First-principles data

compound  symmetry  system  lab value  theory  remark  result
ordered Hf0.5Zr0.5S2  -  sheet  -  PBE  -  E_vac − E_VBM 6.4 eV
Ga3PAs2  Imm2  -  -  PET-OMAD-S (machine-learned potential)  -  compression modulus 69 GPa
cubic Laves phase TaCo2  -  -  volume = 12.59 Å³/atom (diffraction)  PBE  -  mean atomic volume 13 Å3/atom
WC-type TaC  P-6m2  -  -  PBEsol  without LO-TO splitting  highest phonon wavenumber at q = 0 (without LO–TO splitting) 520 cm-1
Tl3CoMnO8  P2_1/m  -  -  PBE+U  -  cell parameter a 8.074 angstrom; lattice parameter b 5.863 angstrom; unit-cell parameter c 9.876 angstrom; angle between the a and c axes of the conventional cell 111.3 degrees
Fe4Co3Ni  Cmmm  -  -  PBEsol  -  formation energy from the elements 0.0 eV/atom
wolframite NiWO4  -  NM calculation  -  r2SCAN  -  relative energy E_rel (FM-initialized state taken as zero) 1335 meV per Ni atom
Nb2VRu5B2  P4/mbm  -  -  PBE  -  cell parameter a 9.342 angstrom; unit-cell parameter c 2.969 angstrom
K2NaGaP2  Ibam  -1.5% uniaxial strain parallel to [010]  -  PBE  -  longest P bond length in the first coordination shell 2.478 angstrom; average transverse strain 0.470 %
Ga6NP5  C222  -  -  SevenNet-0 (machine-learned potential)  -  GH 30.12 GPa; Hill-averaged Young's modulus 79.24 GPa; VRH Poisson's ratio 0.316; empirical-model Hv 4.547 GPa; polycrystalline longitudinal elastic wave velocity vl 5.151 km s⁻¹; isotropic aggregate VS 2.674 km s⁻¹
Li2MgMn3O8  R-3m  -1.6% biaxial strain in the (0001) plane  -  PBE  -  mean atomic volume 10 Å3/atom
CoAg2Cu  P2/m  -  -  optB88-vdW  -  magnetic moment 0.3 Bohr magnetons per atom
YInAlN3  P4mm  -  -  PET-OMat-S (machine-learned potential)  -  mean atomic volume 12 Å3/atom
W3C  Pnma  -  -  PET-OMat-S (machine-learned potential)  without LO-TO splitting  highest phonon wavenumber at q = 0 (without LO–TO splitting) 605 cm-1
ordered Ta0.5Nb0.5Co2  P-6m2  ferromagnetic  -  revPBE  doubtful: it includes the strain energy of another functional's geometry  formation energy from the elements -0.1 eV/atom
Fe2HfSi2  Pbcm  -1.5% biaxial strain in the (100) plane  -  PBE  doubtful  strain energy per atom 8.035 meV per atom